First-principles data

PET-MAD-S 1.6 (machine-learned potential) gives S substituting for P (site 1 of 3) in NaGe3P3 (space group Pmc21) (1 in 12) a ΔE_sub of -0.1 eV.
DFT (PBEsol) predicts that a Bi substitutional on Ge (BiGe) (next to 2 Ge, 2 Ni and 4 Pd) in GeNiPdSi (space group Pm, monoclinic) (1 in 8) has a near-Fermi-level density of states (DOS, window half-width ≈ 0.4 eV) of 0.317 states/eV per atom.
DFT (PBE) predicts that OZn has an a-axis lattice constant of 3.280 Å and a c-axis lattice parameter of 5.292 Å. In the lab, it shows a = 3.24, c = 5.18 Å (wurtzite).
PBE+D4 gives the ordered Li2S0.5Se0.5 (11-20) surface (space group R-3m, rhombohedral) (4.2 Å film) an ionization energy of 5.2 eV.
DFT (r2SCAN) predicts that the CoFeSi2 (100) surface (space group P21, monoclinic) (4.4 Å film) has a total magnetic moment per atom of 0.8 μB per atom.
PBE+D3(BJ) predicts that a sheet of TiSnPtSe6 (space group Cm) (2 layers) has an average nearest-neighbour interatomic distance of 2.547 Å, a vertical distance between the top and bottom atoms of 9.102 Å and an average layer-to-layer distance of 5.810 Å.
DFT (PBE) gives a Ni substitutional on Rh (NiRh) (4-fold site) in As4MgRh6 (space group P-6m2, hexagonal) (1 in 18) a near-Fermi-level density of states (DOS, window half-width ≈ 0.4 eV) of 0.471 states/eV per atom.
PET-OMAD-S (machine-learned potential) predicts that the Cu2S3Sn (010) surface (space group Cc, monoclinic) (17.2 Å film) has a γ_surf of 0.4 J/m2.
DFT (PBE) gives the bcc Au (110) surface (4.7 Å film) a theoretical bandgap energy of 0.0 eV. Experiment gives bulk Au (Fm-3m) a band gap of 0 eV (a metal, no gap).
DFT (PBE) gives a neutral vanadium vacancy (Vac_V) in C4HfNb2V (space group R3m, rhombohedral) (32-atom cell) a near-Fermi-level density of states (DOS, window half-width ≈ 0.4 eV) of 0.342 states/eV per atom.
PBE+D3 gives the ordered In0.6Ga0.4P (100) surface (space group I-4m2, tetragonal) (6.1 Å film) an electron affinity χ of 4.7 eV.
DFT (PBEsol) gives a sheet of GeSb2SeTe3 a theoretical bandgap energy of 0.3 eV.
BLYP gives neutral interstitial C (C_i) in C2Ge3S2 (space group P3, trigonal) (28-atom cell) (remark: doubtful: the cells may differ in a second way, such as a distortion that only some of them made, so their differences needn't come from the stated change) a near-Fermi-level density of states (DOS, window half-width ≈ 0.4 eV) of 0.007 states/eV per atom.
PW91 predicts that the β-Sn-type InSb (100) surface (14.5 Å film) has an electron work function of 4.2 eV. Experimentally, InSb (F-43m) has a work function of 4.77 eV (300 K, photoelectric emission).
DFT-LDA gives rutile HfO2 (space group P42/mnm, tetragonal) (remark: doubtful: it includes the strain energy of another functional's geometry) a formation energy from the elements of -3.9 eV atom⁻¹. When HfO2 (P21/c) is measured, the formation enthalpy is -1145 kJ/mol, or -3.955 eV/atom (298 K, Barin thermochemical tables).
HSE06@PBE predicts that the wurtzite TeZn (11-20) surface (space group P63mc, hexagonal) (4.3 Å film) has an ionization energy of 6.1 eV. Measurements on TeZn (F-43m) find an ionisation energy of 5.79 eV.